1. La2NbAsO8 (space group No. 119): BEEF-vdW theoretical minimum direct band gap 4.178 eV
2. HgGeF6 (space group No. 148): HSE06 hybrid DFT theoretical minimum direct band gap 4.897 eV, Voigt–Reuss–Hill shear modulus 12.25 GPa, Young's modulus E in the Hill approximation 29.47 GPa, C11 29.05 GPa, C12 0.11 GPa, C13 15.95 GPa
3. ordered Ga0.5Al0.5As0.5Sb0.5 (space group No. 156), (0001) plane strained biaxially by -3.6%, remaining dimensions unchanged: r²SCAN+D4 theoretical minimum direct band gap 1.022 eV
4. K4CdAs2 (space group No. 166): HSE06@PBE theoretical minimum direct band gap 1.284 eV
5. AlB4N5 (space group No. 119), under an applied pressure of 7.5 GPa: r²SCAN50 theoretical minimum direct band gap 8.171 eV
6. In3GaP3As (space group Pm), -1.5% biaxial strain in the (001) plane: TM theoretical minimum direct band gap 0.708 eV
7. Cd3Zn4Se7 (space group No. 160): DD-r²SCANH theoretical minimum direct band gap 1.894 eV
8. Zn8SeTe7 (space group P3m1), -3% biaxial strain in the (10-10) plane, other dimensions held: TASK theoretical minimum direct band gap 1.893 eV
9. wurtzite ZnTe (space group P63mc): rev-vdW-DF2 theoretical minimum direct band gap 0.947 eV [lab value: ZnTe (P63mc): band gap = 2.3 eV (nanostructure, micro-photoluminescence of single nanowires at room temperature)]
10. Al2S3 (space group No. 167), under an applied pressure of 4 GPa: HSE06 hybrid DFT theoretical minimum direct band gap 3.761 eV [lab value: Al2S3 (α, P61) at ambient pressure: band gap = 4.1 eV (300 K)]
11. Rb4HClBr2 (space group P2/m): SOGGA theoretical minimum direct band gap 3.660 eV
12. ordered Mg0.5Cd0.5Se (space group No. 115), -1.5% isotropic strain within the (100) plane: r²SCAN+D4 theoretical minimum direct band gap 1.904 eV
13. rock-salt MgSe (space group Fm-3m), +1.5% biaxial strain in the (110) plane: M06-HF theoretical minimum direct band gap 7.833 eV [lab value: unstrained MgSe (zinc blende, F-43m): band gap = 4.05 eV (300 K)]
14. K4NiSb2S8 (space group No. 2): BEEF-vdW theoretical minimum direct band gap 0.957 eV
15. MgTiRhAl (space group No. 216): DFT (PBEsol) theoretical minimum direct band gap 1.350 eV
16. ordered ZnSe0.8Te0.2 (space group No. 119), (100) plane strained biaxially by +2%, remaining dimensions unchanged: HSEsol theoretical minimum direct band gap 1.758 eV, E_strain 8.547 meV per atom, mean biaxial stress (tension positive) 2.793 GPa
17. BaBiO2Cl (space group No. 107): r2SCAN meta-GGA theoretical minimum direct band gap 2.784 eV [lab value: BaBiO2Cl (Cmcm): band gap = 3.71 eV (powder, UV-vis diffuse reflectance)]
18. Na3Ag3Sb2 (space group No. 166): HSE06 hybrid DFT theoretical minimum direct band gap 1.047 eV
19. PbSn3Te3Se (space group No. 38): r2SCAN meta-GGA (remark: doubtful: the gap is so narrow that the bands may be crossed or inverted) theoretical minimum direct band gap 0.078 eV
20. ScAuO2 (space group P63/mmc): GW (G₀W₀@PBE) theoretical minimum direct band gap 2.890 eV
21. ZnAl4As4S (space group R3m), +2.4% biaxial strain in the (0001) plane, other dimensions held: HSE06 hybrid DFT theoretical minimum direct band gap 2.182 eV
22. ordered Sn0.25Si0.375Ge0.375 (space group No. 6), +2% strain applied along the [001] axis: ωB97X theoretical minimum direct band gap 4.834 eV
23. In2Al5As6Sb (space group No. 160), (0001) plane strained biaxially by -2.25%, remaining dimensions unchanged: HSE06 hybrid DFT (remark: doubtful: the gap is so narrow that the bands may be crossed or inverted) theoretical minimum direct band gap 0.379 eV
24. Cd4SSeTe2 (space group R3m), +1% biaxial strain in the (0001) plane: DFT (PBEsol) (remark: doubtful: the gap is so narrow that the bands may be crossed or inverted) theoretical minimum direct band gap 0.086 eV